hybrid DFT (HSE06) gives B$_2$P$_2$O$_7$F$_2$ (C2) a computed E$_{gap}$ of 9.38 eV. an optimally tuned hybrid with spin-orbit coupling predicts that Cu4Re6Te3S8 (R-3c) has a computed E$_{gap}$ of 1.51 eV. hybrid DFT (HSE06) predicts that Be$_2$AlPSe$_2$ (P6$_3$mc) has a computed E$_{gap}$ of 3.03 eV. hybrid DFT (HSE06) predicts that Al$_2$Sn$_2$O$_7$ (Fd$\bar{3}$m) has a computed E$_{gap}$ of 1.91 eV. DFT (r2SCAN) gives Li3PS4 (I-42m) a computed E$_{gap}$ of 3.27 eV. G0W0 with spin-orbit coupling gives tetragonal HfO$_2$ a computed E$_{gap}$ of 6.77 eV. As measured, HfO2 (phase not stated) has a band gap of 5.9 eV. hybrid DFT (HSE06) predicts that BeAl2SiO6 (P-1) has a computed E$_{gap}$ of 7.28 eV. hybrid DFT (HSE06) gives Ti$_2$Nb$_3$Co$_4$CuGe$_4$Si (I$\bar{4}$m2) a computed E$_{gap}$ of 1.01 eV. r2SCAN+rVV10 predicts that Na$_3$NbO$_4$ (I$\bar{4}$3m) has a computed E$_{gap}$ of 4.64 eV. hybrid DFT (HSE06) gives Pt7AsS13 (P2/m) a computed E$_{gap}$ of 1.11 eV. hybrid DFT (HSE06) predicts that AgScS2 (Fd-3m) has a computed E$_{gap}$ of 2.30 eV. GW (G0W0@r2SCAN) predicts that GeTe (P2$_1$3) (start: r²SCAN) has a computed E$_{gap}$ of 1.00 eV. In the lab, GeTe (distorted rock salt, R3m) shows a band gap of 0.6 eV. hybrid DFT (HSE06) predicts that Hf6CI12 (R-3) has a computed E$_{gap}$ of 0.74 eV. hybrid DFT (HSE06) predicts that witherite (BaCO3) (Pnma) has a computed E$_{gap}$ of 6.29 eV. r2SCAN+U gives CaNi$_2$(VO)$_2$(PO$_4$)$_4$ (Pmc2$_1$) a computed E$_{gap}$ of 1.23 eV. DFT (r2SCAN) predicts that CsInTe$_2$ (I$\bar{4}$m2) has a computed E$_{gap}$ of 1.01 eV. As measured, CsInTe2 (I4/mcm) has a band gap of 2.16 eV. hybrid DFT (HSE06) predicts that NF$_3$ (R$\bar{3}$) has a computed E$_{gap}$ of 9.18 eV. r2SCAN+rVV10 gives Cs$_2$BeGeTe$_4$ (Fddd) a computed E$_{gap}$ of 1.17 eV. DFT (r2SCAN) predicts that Ge7Si (P-43m) has a computed E$_{gap}$ of 0.50 eV. DFT (r2SCAN) predicts that HgAs$_2$ (P$\bar{3}$m1) has a computed E$_{gap}$ of 0.76 eV. hybrid DFT (HSE06) predicts that Sn$_5$P$_{12}$S$_5$ (P2$_1$) has a computed E$_{gap}$ of 0.83 eV. hybrid DFT (HSE06) gives perovskite NaSbO3 (Pnma) a computed E$_{gap}$ of 3.02 eV. Experiment gives NaSbO3 (ilmenite, R-3) a band gap of 3.6 eV. HSE06+D3 predicts that HgZnSeS (R3m) has a computed E$_{gap}$ of 1.28 eV. hybrid DFT (HSE06) predicts that PH$_2$F$_3$ (Imm2) has a computed E$_{gap}$ of 8.13 eV.